First-principles data

Crystal	Symmetry	Case	Method	Remark	Result	observed
hexagonal lithium niobite (LiNbO2)	P63/mmc, #194	-	RPBE	-	calculated energy gap 1.66 eV	-
trigonal Zn4TeSSe2	P3m1, #156	+2% (0001) biaxial strain	LDA	-	CBM effective mass 0.11 mₑ	-
rock-salt LiBr	Fm-3m	-	GW (G0W0@PBE)	-	calculated energy gap 7.11 eV	band gap 7.9 eV
orthorhombic GaAl3Sb2As2	Cmm2, #35	+1.2% (001) biaxial strain	PBE	-	calculated energy gap 0.49 eV	-
hexagonal LiNaO	P63/mmc, #194	-	PBE	-	calculated minimum direct band gap 2.872 eV	-
rhombohedral Mn4Cr3BaO12	R-3, #148	-	r2SCAN	-	maximum local spin moment 3.760 μ_B	-
LaTa3O9	C2/m	+0.8% uniaxial strain along [001]	PBEsol	doubtful	CBM effective mass 0.46 mₑ	-
rhombohedral Sc2YTiO6	R32, #155	-	mBJ	-	maximum local spin moment 0.868 μ_B	-
SnBi2Se2Te2	-	sheet	rVV10	-	average two-dimensional elastic modulus E2D 68.43 N/m	-
w-boron nitride	-	+0.75% (0001) biaxial strain	PET-OMAD-S (machine-learned potential)	-	lowest zone-centre optic mode frequency (negative when imaginary) 441.4 cm-1	-
orthorhombic PbSiCSn	Pmm2, #25	uniaxial strain ∥ [010]: +2%	rev-vdW-DF2	doubtful	strain energy per atom 2.214 meV/atom	-
hexagonal Zr5HfN6	P-6m2, #187	-1.2% (11-20) biaxial strain	PBE	-	cell volume per atom 11.9 A^3/atom	-
trigonal SnTiS3Se	P3m1, #156	-	optB88-vdW	-	formation energy -0.69 eV/atom	-
α-lead fluoride	-	-	rev-vdW-DF2	-	cell volume per atom 16.1 A^3/atom	volume 16.01 Å³/atom (diffraction)
trigonal ordered CuCl0.5Br0.5	P3m1, #156	-	GFN1-xTB (tight binding)	without LO-TO splitting	highest-frequency Γ mode without LO–TO splitting 238 cm-1	-
hexagonal MoHfN2	P-6m2, #187	sheared by +1.5% between the [11-20] and [1-100] axes	PBEsol	-	N(E) within ~0.2 eV of EF 0.427 states/eV per atom; mean Fermi speed 4.885 10⁵ m/s; σ_shear 0.602 GPa	-
tetragonal In2SbBi	P4mm, #99	+2.4% (110) biaxial strain	revPBE+D3(BJ)	doubtful	N(E) within ~0.2 eV of EF 0.313 states/eV per atom	-
tetragonal ordered InAs0.5Sb0.5	P-4m2, #115	keeping the In2PSb lattice	PBEsol	-	polycrystalline shear modulus in the Voigt-Reuss-Hill approximation 22.10 GPa; VRH Young's modulus 59.21 GPa; elastic stiffness c11 96.99 GPa; elastic stiffness c12 36.05 GPa; elastic stiffness c13 51.72 GPa; elastic stiffness c33 81.65 GPa	-
orthorhombic Mn4CrGeC	Cmc21, #36	-	PBE	-	cell volume per atom 11.2 A^3/atom	-
tetragonal Ni3CoSi8	P4/mmm, #123	-	PBEsol	-	N(E) within ~0.4 eV of EF 0.205 states/eV per atom	-
tetragonal CrBaSb2	I4/mmm, #139	-	optB88-vdW	-	net magnetization 0.00 μB per atom	-
tetragonal AlSiGeTaO8	I-4m2, #119	-	r2SCAN	-	cell volume per atom 10.1 A^3/atom	-
monoclinic Si2GeN4	P21/m, #11	sheared by +3.6% between the [100] and [010] axes	PBE	-	CBM effective mass 0.42 mₑ	-
tetragonal dihafnium nitride (Hf2N)	P42/mnm, #136	-1% (001) biaxial strain	PBEsol	-	lattice strain perpendicular to the (001) planes 0.555 %	-